We ran rVV10 on La$_{2}$CCl$_{2}$ in P$\bar{3}$m1 (remark: doubtful) and found that its Poisson's ratio (Hill average) is 0.284. When Hf$_{4}$BP$_{3}$ in Pm$\bar{3}$m (at 3 GPa) is calculated with r²SCAN, the volume is 16.6 Å³ per atom. When In$_{2}$GaAl$_{2}$BAs$_{6}$ in P1 (60% unlike-species pairs, P1 ordering) is calculated with r²SCAN, the volume is 22.8 Å³ per atom. We ran r2SCAN+D3(BJ) on SrBi2S4 in R-3m (on the lattice of CaBi2S4) and found that its elastic constant C33 is 65.69 GPa, its elastic constant C44 is 32.18 GPa and its Poisson's ratio (Hill average) is 0.274. When Na$_{3}$VTe$_{4}$ in R3m (at 6 GPa) is calculated with HSE, the volume is 25.3 Å³ per atom. We ran r²SCAN on Mg$_{3}$WPd$_{12}$ in P4/mmm (at 6 GPa) and found that its lattice constant a is 3.871 Å, its lattice constant c is 15.63 Å, its density is 10.88 g/cm³, its mean distance to the nearest neighbour is 2.716 Å, its shortest distance from W to its first shell of neighbours is 2.696 Å and its longest distance from W to its first shell of neighbours is 2.737 Å. When TiZr$_{3}$O$_{8}$ in P$\bar{4}$m2 (using the HfZr$_{3}$O$_{8}$ cell parameters) is calculated with LAK, the calculated band gap is 2.69 eV. When Zr$_{2}$IrAu in Pmc2$_{1}$ is calculated with PET-OMat-S (machine-learned potential) (remark: without LO-TO splitting), the highest zone-center phonon frequency is 222 cm⁻¹. When Ag$_{3}$PS$_{4}$ in Pmn2$_{1}$ (-3.6% uniaxial strain parallel to [010]) is calculated with r²SCAN, the energy relative to the unstrained cell is 1.931 meV/atom and the uniaxial stress, positive in tension is -0.834 GPa. We ran LDA on Ag$_{4}$CuAuTa$_{2}$Te$_{8}$ in I$\bar{4}$m2 and found that its calculated smallest direct gap is 1.314 eV. When Mn2Pd3Au3 in Pmmm is calculated with HSE, the calculated band gap is 0.00 eV. We ran GGA-PBEsol on Mn$_{2}$GeSe$_{4}$ in I$\bar{4}$2m (-1.6% uniaxial strain parallel to [001]) and found that its volume is 24.0 Å³ per atom. Experimentally, unstrained Mn2GeSe4 (Pnma) has a volume of 23.35 Å³/atom (diffraction).